First-principles data

crystal & symmetry & case & theory & remark & result & expt. \\
\hline
Pt$_2$Cu$_3$Ag$_3$ & R-3m, rhombohedral & superlattice with a 1 + 1 repeat & r2SCAN & - & volume 15 Å³ per atom & - \\
A15 Cr3Pt & Pm-3n & - & r2SCAN & - & computed band gap 0.0 eV & - \\
La$_4$Se$_3$S$_3$ & Pm, monoclinic & superlattice with a 1 + 1 repeat & QSGW & - & onset of strong absorption (10 per μm) 3.415 eV; reflectance at 589 nm 22.95 %; refractive index at 589 nm 2.839; extinction coefficient at 589 nm 0.013; refractive index at 193 nm 2.689; extinction coefficient at 193 nm 1.969 & - \\
PdPtZn2O4 & R-3m & 1 + 1 superlattice & PBEsol & - & formation energy -0.8 eV per atom & - \\
HfFeZn$_4$ & F-43m, cubic & - & SevenNet-0 (machine-learned potential) & - & bulk modulus 117 GPa & - \\
AgCuAuI$_2$Br$_2$ & C2, monoclinic & superlattice with a 1 + 1 repeat & PBEsol & - & density of states within about 0.4 eV of the Fermi level 0.726 states/eV per atom & - \\
NbPt$_3$ & I4/mmm, tetragonal & - & BEEF-vdW & - & density of states within about 0.4 eV of the Fermi level 0.567 states/eV per atom & - \\
Zr$_2$SiGe & Pmc2$_1$, orthorhombic & superlattice with a 1 + 1 repeat & r2SCAN & - & mean distance from Ge to its 9 nearest neighbours 2.758 Å & - \\
ZrIn3 & I4/mmm & - & PBEsol & - & volume 22 Å³ per atom & - \\
Fe$_3$Pd$_2$Pt$_2$Ni & P4/nmm, tetragonal & superlattice with a 2 + 2 repeat & PBEsol & - & density of states within about 0.4 eV of the Fermi level 0.880 states/eV per atom; spin polarisation near the Fermi level -47.21 %; largest spin moment on one atom 3.072 μB; magnetocrystalline anisotropy (positive for an easy axis) 0.517 meV/atom; magnetocrystalline anisotropy per volume (positive for an easy axis) 6.289 MJ/m³; orbital moment of the most magnetic element 0.073 μB & - \\
AgAuGa$_2$S$_4$ & P222$_1$, orthorhombic & superlattice with a 2 + 2 repeat & PBEsol & - & mean distance from Au to its 4 nearest neighbours 2.486 Å & - \\
ZnCdS$_2$ & P4/mmm, tetragonal & superlattice with a 1 + 1 repeat & PBEsol & - & computed band gap 0.0 eV & - \\
CaMnO2 & P4/mmm & 1 + 1 superlattice & r2SCAN & not the ground state & volume 12 Å³ per atom & - \\
Mo$_6$AlPt & Pm-3, cubic & superlattice with a 1 + 1 repeat & EAM (force field) & - & volume 16 Å³ per atom & - \\
NbS$_2$ & P6$_3$/mmc, hexagonal & - & optB86b-vdW & - & computed band gap 0.0 eV & NbS2 (phase not stated): band gap = 0 eV (a metal, no gap) \\
CsRbZn$_2$P$_2$ & P-3m1, trigonal & - & r2SCAN & - & formation energy -0.5 eV per atom & - \\
Zr3Ta3AlIr & R3 & 1 + 1 superlattice & HSE03 & - & computed band gap 0.0 eV & - \\
Ni$_4$BC & P-3m1, trigonal & superlattice with a 2 + 2 repeat & HSEsol & - & density of states within about 0.4 eV of the Fermi level 0.296 states/eV per atom & - \\
VGeO$_2$ & R-3m, rhombohedral & - & HSE06 & - & computed band gap 0.0 eV & - \\
In$_2$Ga$_2$P$_2$AsSb & C2, monoclinic & superlattice with a 1 + 1 repeat & PBEsol & - & volume 25 Å³ per atom & - \\
RuCoCuGa & P4mm & - & PBEsol & - & magnetic moment 0.4 μB per atom & - \\
AgAuF$_4$ & Pmmn, orthorhombic & superlattice with a 2 + 2 repeat & r2SCAN+D3(BJ) & - & volume 15 Å³ per atom & AgAuF4 (I4/mcm): volume = 15.12 Å³/atom (diffraction) \\
ZrCuSi & Pnma, orthorhombic & - & TM & - & density of states within about 0.4 eV of the Fermi level 0.446 states/eV per atom & - \\
TiSiO$_4$ & I4$_1$md, tetragonal & - & RPA@r2SCAN & - & formation energy -3.0 eV per atom & - \\